DFT results

PBE run on NiPtCd2Al8 (P2/m), under biaxial strain of +1.5% in the (001) plane, other dimensions fixed finished: density of states within about 0.4 eV of the Fermi level = 0.317 states/eV per atom
PBE run on ordered Mg0.5Zn0.5O (R-3m) finished: hole mass (harmonic mean over directions) = 1.176 m_e
PBEsol run on Ca2ZnN2 (I4/mmm) finished: lattice constant a = 3.550 Å, lattice constant c = 12.46 Å, density = 3.670 g/cm³, mean distance to the nearest neighbour = 2.044 Å [measured: a = 3.583, c = 12.658 Å (powder X-ray diffraction)]
PBE+D3 run on H-lanthanum borate (P2_1/m), +2% [001] uniaxial strain finished: volume = 13.0 Å³/atom [measured: unstrained LaBO3 (P21/m): volume = 12.86 Å³/atom (diffraction)]
LAK run on Nb2RuIrO8 (Cmmm) finished: magnetic moment = 0.11 μB/atom
PET-MAD-S 1.6 (machine-learned potential) run on Be2Mn (P63/mmc), -0.8% biaxial strain in the (0001) plane finished: volume = 8.0 Å³/atom
rVV10 run on titanium(III) oxychloride (Pmmn), (001) plane strained biaxially by -3% (remark: doubtful) finished: energy relative to the unstrained cell = 16.78 meV/atom
PBEsol run on cubic BaTiO3 (Pm-3m) finished: lowest optical phonon at the zone centre (negative if imaginary) = -197.6 cm⁻¹, mean electronic relative permittivity = 6.796, long-wavelength refractive index (mean over directions) = 2.607, birefringence (extraordinary less ordinary index) = 0.000 [measured: refractive index = 2.4 (cubic, single crystal, approximate, above Curie point, interferometry); BaTiO3 (P4mm): electronic permittivity = 5.8 (square of refractive index); BaTiO3 (tetragonal, P4mm): size of the birefringence = 0.055 (single crystal, 298 K, negative, n_c - n_a = -0.055)]
PBE run on La4CoZn (F-43m) finished: magnetic moment = 0.00 μB/atom
r2SCAN run on NaMnOF3 (P2_1) finished: magnetic moment = 0.50 μB/atom
SevenNet-0 (machine-learned potential) run on ordered Ge0.125Si0.875C (P3m1) (remark: without LO-TO splitting) finished: highest zone-center phonon = 844 cm-1
WC run on spinel CdIn2O4 (Fd-3m) finished: calculated band gap = 0.79 eV
PBE run on TlLiTi4O8 (F-43m) finished: magnetic moment = 0.06 μB/atom
PBEsol+D3(BJ) run on Ca2In2O5 (Ima2) finished: electron effective mass = 0.33 m_e
PBE run on PbSi4C5 (P3m1) finished: density = 5.262 g/cm³, mean distance to the nearest neighbour = 1.918 Å, lattice constant a = 3.219 Å, lattice constant c = 13.35 Å, mean distance from the Pb site to its 4 nearest neighbours = 2.184 Å
MACE-MPA-0 (machine-learned potential) run on Fe2CoNi (P2/m) finished: volume = 11.5 Å³/atom
r2SCAN run on Y3Sc2In3N8 (Cm) finished: shortest distance from In to its first shell of neighbours = 2.326 Å, longest distance from In to its first shell of neighbours = 2.407 Å
PBEsol run on B2 rhodium aluminide (Pm-3m) finished: density of states within about 0.2 eV of the Fermi level = 0.276 states/eV per atom, mean Fermi velocity = 5.633 10⁵ m/s
PBEsol run on ZrMoC2 (P4/mmm) finished: elastic constant C13 = 113.9 GPa, elastic constant C33 = 660.5 GPa, elastic constant C44 = 166.5 GPa, Poisson's ratio (Hill average) = 0.232, longitudinal speed of sound in a polycrystal = 8.350 km/s, transverse speed of sound in a polycrystal = 4.935 km/s
PBE+D3(BJ) run on ordered Rb0.6Na0.4Br (I4/mmm), under 6 GPa pressure finished: volume = 28.4 Å³/atom
PBE+D3(BJ) run on MgSiP2 (Pna21) finished: formation energy = -0.41 eV/atom
PBEsol run on Cd3F2Br4 (I4/mmm), (001) plane strained biaxially by +2.4% finished: mean electronic relative permittivity = 3.333
PBE run on HfWTaC3 (P3m1) (remark: doubtful: it includes the strain energy of another functional's geometry) finished: formation energy = -0.51 eV/atom
PBE run on marcasite-type nickel diantimonide, (010) plane strained biaxially by -1% finished: volume = 21.3 Å³/atom [measured: unstrained NiSb2 (Pnnm): volume = 19.00 Å³/atom (diffraction)]
HSE06@PBE run on Ga3Al2P2Sb3 (Imm2) finished: calculated band gap = 1.01 eV
PET-MAD-S 1.6 (machine-learned potential) run on TiTaNbN3 (Pmm2), -1% [001] uniaxial strain finished: volume = 10.4 Å³/atom
PBE run on HfTaZr2Si4 (Pmmm), in the HfTaTi2Si4 lattice finished: density of states within about 0.2 eV of the Fermi level = 0.492 states/eV per atom
PET-MAD-S 1.6 (machine-learned potential) run on In4Ga4P5As3 (P1) finished: formation energy = -0.41 eV/atom
LDA run on TaSSe (P-6m2), in the MoSSe lattice finished: density of states within about 0.2 eV of the Fermi level = 0.927 states/eV per atom
SevenNet-0 (machine-learned potential) run on NaCuO (I4/mmm), (001) plane strained biaxially by -2.4% finished: energy relative to the unstrained cell = 6.729 meV/atom, mean in-plane stress, positive in tension = -3.033 GPa
optB86b-vdW run on cinnabar cadmium telluride (P3_121) (remark: doubtful: it includes the strain energy of another functional's geometry) finished: formation energy = -0.30 eV/atom [measured: CdTe (F-43m): formation enthalpy = -102 kJ/mol, or -0.529 eV/atom (298 K)]
PBE run on hafnium silicate (P2) finished: volume = 18.5 Å³/atom [measured: HfSiO4 (I41/amd): volume = 10.73 Å³/atom (diffraction)]